First-principles data

Compound; Space group; System; Theory; Remark; Result; experimental value
hcp cobalt; -; -; BLYP; -; bulk modulus 188 GPa; bulk modulus = 190.1 GPa (hexagonal, single crystal, from elastic constants)
RTA (rubidium titanyl arsenate); -; -; B3LYP; -; formation energy -2.31 eV per atom; -
chalcopyrite zinc tin arsenide; -; -; HSEsol; -; "isotropic shear modulus 36.9 GPa; isotropic Young's modulus 93.3 GPa; isotropic Poisson's ratio 0.265; elastic constant C11 98.2 GPa; elastic constant C12 49.8 GPa; elastic constant C13 49.7 GPa"; Young's modulus = 98 GPa
beta-potassium borohydride; -; -; DFT-PBEsol; -; computed band gap 5.80 eV; -
ScGdS3; Pnma, #62; -; vdW-DF-cx; in its own antiferromagnetic order; magnetic moment 0.00 μB per atom; -
demicheleite-(I) (BiSI); Pnma; -; DFT-PBE; it relaxed far from the starting structure; volume 35.1 Å³ per atom; volume = 29.62 Å³/atom (diffraction)
rock-salt thorium monocarbide; Fm-3m, #225; -; PET-OMat (a learned potential that was trained on PBE), at its own relaxed structure and not DFT's; -; formation energy -0.29 eV per atom; formation enthalpy = -29.6 kcal/mol (298.15 K, combustion calorimetry)
alpha-molybdenum disilicide; -; -; AM05; -; "elastic constant C33 539 GPa; elastic constant C44 213 GPa; elastic constant C66 209 GPa"; C33 = 514 GPa (C11b, single crystal, 0 K values), C44 = 207 GPa (C11b, single crystal, 0 K values), C66 = 193.6 GPa
dysprosium(III) sulfide (Dy2S3); Pnma, #62; at the r2SCAN geometry; r2SCAN0; 4f levels left out; computed band gap 2.37 eV; band gap = 1.77 eV (orthorhombic)
rock-salt europium selenide; -; -; r2SCAN+rVV10; the same as without the splitting, since it is a metal in r²SCAN+rVV10; highest phonon at Γ with LO-TO splitting 141 cm⁻¹; zone-centre LO phonon = 189 cm⁻¹ (cubic, 2 K, IR measurement)
9R-barium ruthenate; R-3m, #166; -; PBE0; -; volume 13.9 Å³ per atom; volume = 13.78 Å³/atom (diffraction)
CsCl-type CsI; Pm-3m; -; r2SCAN+rVV10; -; "isotropic shear modulus 9.14 GPa; isotropic Young's modulus 22.7 GPa; isotropic Poisson's ratio 0.239; elastic constant C11 26.9 GPa; elastic constant C12 8.3 GPa; elastic constant C13 8.3 GPa"; shear modulus = 7.24 GPa (CsCl type, 298 K, Hill average of measured single-crystal constants, ultrasonic pulse), Young's modulus = 18 GPa (cubic, polycrystal, 293 K), Poisson's ratio = 0.27 (cubic, 293 K, polycrystal average from single-crystal data), C11 = 24.6 GPa (CsCl structure, 298 K, adiabatic), C12 = 6.7 GPa (300 K)